Computed values

When UPdIn (P-62m) is calculated with HSE06, the theoretical band gap is 0.00 eV. In experiments on UPdIn (P-62m), the band gap is 0 eV (ZrNiAl type, a metal, no gap).
When BeZnSn₂As₄(100) (I4̄, tetragonal) (film thickness 5.7 Å) is calculated with HSE06, the electron affinity is 3.91 eV.
When Ge₅Si(101̄1) (P6̄2m, hexagonal) (8.8-Å-thick slab passivated with hydrogen) is calculated with SCAN, the electron affinity is 3.27 eV.
We ran r2SCAN on LaPdGa(101̄0) (P6̄2m, hexagonal) (film thickness 6.2 Å) and found that its work function is 2.34 eV.
We ran LDA on the (110) surface of Bi2Pd (Fm-3m) (9.5 Å film) and found that its work function is 4.26 eV.
We ran r2SCAN on Ca₂Ge₃O₈ (C2/m, monoclinic) and found that its mean electron effective mass is 0.39 m_e.
When Sr₂PtPd₃Ga₄ (P4̄m2, tetragonal) is calculated with OFR2, the density of states within about 0.4 eV of the Fermi level is 0.504 states/eV per atom.
When Ru substituting for Hf (15-fold site) in Hf₃AlN (Cmcm, orthorhombic) (sublattice concentration 1/18) is calculated with r2SCAN, the substitution energy is 1.55 eV.
We ran PBEsol on Cd substituting for Au in Sc₃NiAu₂ (P4/mmm, tetragonal) (sublattice concentration 1/8) and found that its density of states within about 0.4 eV of the Fermi level is 0.798 states/eV per atom.
We ran LDA on an atomically thin sheet of NbS₂ (P6̄m2, hexagonal) (number of layers: 2) and found that its density of states within about 0.2 eV of the Fermi level is 0.817 states/eV per atom.
We ran r2SCAN+D3(BJ) on YGa₃ (R3̄m, rhombohedral) and found that its density of states within about 0.4 eV of the Fermi level is 0.281 states/eV per atom.
We ran HSE06 on Si substituting for O in Bi2O2Se (I4/mmm) (1 in 10) (remark: doubtful: the cell isn't fully relaxed) and found that its theoretical widest gap near the Fermi level is 0.221 eV and its theoretical gap between filled and empty levels is 0.000 eV.
We ran PBEsol+D3(BJ) on a neutral Ga-site vacancy in GaAl₃As₂P₂ (Pm, monoclinic) (32-atom host supercell, chemical potentials taken from the elemental phases) (remark: doubtful: it includes the strain energy of another functional's geometry) and found that its formation energy is 4.73 eV.
We ran HSE06 on HfFe₄Ge₆ (I4̄2m, tetragonal) and found that its mean electron effective mass is 0.93 m_e.
When Cs2SeO4 (Fmmm) is calculated with r2SCAN, the theoretical band gap is 0.00 eV.
We ran BEEF-vdW on ilmenite-type NiTiO₃ and found that its volume is 10.4 Å³/atom. Experiment gives it a volume of 10.08 Å³/atom (diffraction).
When Zr substituting for Ta (site 1 of 2) in LaYTa₂O₈ (C2, monoclinic) (sublattice concentration 1/4) is calculated with r2SCAN, the lattice constant a is 7.178 Å, the lattice constant b is 11.19 Å, the lattice constant c is 5.167 Å, the mean distance from the doped site to its 4 nearest neighbours is 2.024 Å and the change in volume per atom is 0.865 %.
We ran HSE06 on a neutral Te-site vacancy (site 2 of 3) in ordered Mg₀.₂₅Hg₀.₇₅Te (Pmn2₁, orthorhombic) (32-atom host supercell, chemical potentials taken from the elemental phases) and found that its formation energy is 2.00 eV.
When Sn substituting for Si in Sr3Al2Si2 (Immm) (25% Sn) is calculated with r2SCAN+D3(BJ), the density of states within about 0.4 eV of the Fermi level is 0.292 states/eV per atom.
We ran HSE06 on Co2Sb3 (R-3c) (remark: doubtful: the average over energy may be far from the value at the Fermi level itself, and can even change the other way) and found that its density of states within about 0.4 eV of the Fermi level is 0.460 states/eV per atom.
When rhombohedral LaCuO₃ is calculated with PBEsol+DMFT, the largest lasting moment of a d shell in the paramagnet is 0.106 μB, the largest instantaneous moment of a d shell is 0.941 μB and the mass enhancement of the quasiparticles is 1.318.
We ran HSE06 on BaYB₁₂ (P4/mmm, tetragonal) and found that its density of states within about 0.4 eV of the Fermi level is 0.061 states/eV per atom.
We ran r2SCAN on Al substituting for In in KInO₂ (R3̄m, rhombohedral) (sublattice concentration 1/7) and found that its substitution energy is -2.59 eV.
When Pb₄CdS₅ (Immm, orthorhombic) is calculated with HSE06, the theoretical band gap is 1.06 eV.
When an atomically thin sheet of SnSe₅ (C2/m, monoclinic) (1L nanosheet) is calculated with HSE12s, the theoretical band gap is 1.12 eV.
We ran HSE06 on Cd₂SnSiAs₄(100) (I4̄, tetragonal) (film thickness 9.0 Å) and found that its mean distance to the nearest neighbour is 2.490 Å, its distance between the film's outermost nuclei is 8.957 Å and its shortest distance between two atoms is 2.352 Å.
We ran r2SCAN+SOC on ZrTa₅Al₂C₄ (P3̄m1, trigonal) and found that its density of states within about 0.4 eV of the Fermi level is 0.239 states/eV per atom.
We ran r2SCAN on Sn substituting for Ga (next to 4 N) in Ga₂AlN₂P (P3m1, trigonal) (sublattice concentration 1/8) and found that its density of states within about 0.4 eV of the Fermi level is 0.110 states/eV per atom.
We ran HSE06 on a neutral Al-site vacancy in Zr₃RhCu₂Al₃ (P31m, trigonal) (calculated in a cell of 27 atoms) and found that its density of states within about 0.4 eV of the Fermi level is 0.536 states/eV per atom.
We ran r2SCAN on Ba₃FeTa₂O₉ (P3̄m1, trigonal) and found that its largest spin moment on one atom is 3.678 μB.
We ran PBEsol on IrZnIn₂ (P6₃/mmc, hexagonal) and found that its bulk modulus is 129 GPa.
We ran SevenNet-l3i5 (machine-learned potential) on SrCa3Sn2O8 (Amm2) (remark: doubtful: the cell and its end members may not have kept one structure) and found that its energy of mixing from Sr2SnO4 and Ca2SnO4 in the I4/mmm structure is 6.222 meV/atom.